First-principles data

DFT (PBEsol) predicts that Rb2SbBr6 (space group Fm-3m) (-2% biaxial strain in the (001) plane) has a volume of 33 Å³/atom. As measured, unstrained Rb2SbBr6 (I41/amd) has a volume of 34.54 Å³/atom (diffraction).
GFN1-xTB (tight binding) predicts that W₂MoReS₈ (space group P6̄m2, #187) (at 1 GPa) (remark: doubtful: it relaxed to a cell whose proportions differ from the given one's by over 8%) has a volume of 17 Å³/atom.
SevenNet-0 (machine-learned potential) predicts that Ta₂NbCo₉ (space group P4/mmm, #123) has a volume of 12 Å³/atom.
PBE+U predicts that Zn₂BiVO₆ (space group P1̄, #2) has a volume of 14 Å³/atom.
MACE-MPA-0 (machine-learned potential) predicts that Li4CoCuIn2 (space group R3m) (+0.75% biaxial strain in the (11-20) plane) has a volume of 16 Å³/atom.
SevenNet-0 (machine-learned potential) predicts that Ru3Co2Ni (space group P-3m1) has a volume of 12 Å³/atom.
PET-OMAD-S (machine-learned potential) gives Mo₃AlC₂ MAX phase ((0001) biaxial strain, ε = -2.4%) a volume of 12 Å³/atom.
DFT (PBEsol) predicts that Co2GeSi (space group P21) (-1% uniaxial strain along [100]) has a volume of 11 Å³/atom.
r2SCAN meta-GGA gives ordered Sn₀.₁₂₅Si₀.₃₇₅Ge₀.₅ (space group P4̄m2, #115) a volume of 23 Å³/atom.
r2SCAN meta-GGA predicts that MoIrGe₂ (space group P2₁, #4) ((001) biaxial strain, ε = -2.4%) has a volume of 15 Å³/atom.
r²SCAN+D3(BJ) gives AgNbO₃ (space group Fd3̄m, #227) a volume of 14 Å³/atom. In the lab, AgNbO3 (Pbcm) shows a volume of 12.15 Å³/atom (292 K, diffraction).
DFT-LDA gives TaHfW2N4 (space group Pmm2) (Pmm2 order with 22% unlike pairs) a volume of 10 Å³/atom.